TaNbCN (R3m), +2% biaxial strain in the (10-10) plane / PBEsol / volume: 11.1 A^3/atom
Sb4O3S3 (C2) / MACE-MPA-0+D3(BJ) (machine-learned potential) / volume: 21.2 A^3/atom
AuF2H2Lu (No. 160) / PBE+D3(BJ) / volume: 14.6 A^3/atom
K2SeBr6 (potassium hexabromoselenate(IV)) (No. 225), external pressure of 2 GPa / MACE-MPA-0 (machine-learned potential) / volume: 31.1 A^3/atom [experimental value: K2SeBr6 (Fm-3m) at ambient pressure: volume = 30.91 Å³/atom (diffraction)]
HgCd3S2Se2 (P3m1), +1% biaxial strain in the (0001) plane / r²SCAN / volume: 27.6 A^3/atom
AlB2-type zirconium boride / r²SCAN / volume: 10.3 A^3/atom [experimental value: volume = 10.18 Å³/atom (diffraction)]
CoIrSi2 (No. 4), ε_[001] = -1.2%, uniaxial / PBEsol / volume: 12.0 A^3/atom
Mo2P4TaV (No. 25) / PBEsol / volume: 14.2 A^3/atom
ScH3O3 (P63/m) / PBE / volume: 8.3 A^3/atom
MgO (magnesium monoxide), (111) in-plane biaxial strain of +3% / r²SCAN / volume: 9.8 A^3/atom [experimental value: unstrained MgO (Fm-3m): volume = 9.34 Å³/atom (diffraction)]
CuZnNI (R3m) / PBE / volume: 18.0 A^3/atom
SnBi2S2Te2 (I-4m2) / PBE / volume: 30.4 A^3/atom